C12H12CuN2O8 (P-1): calculated and measured properties

Volume
- calculated, r²SCAN+rVV10: 9.09 Å³/atom
- measured: 9.74 Å³/atom (296 K, diffraction)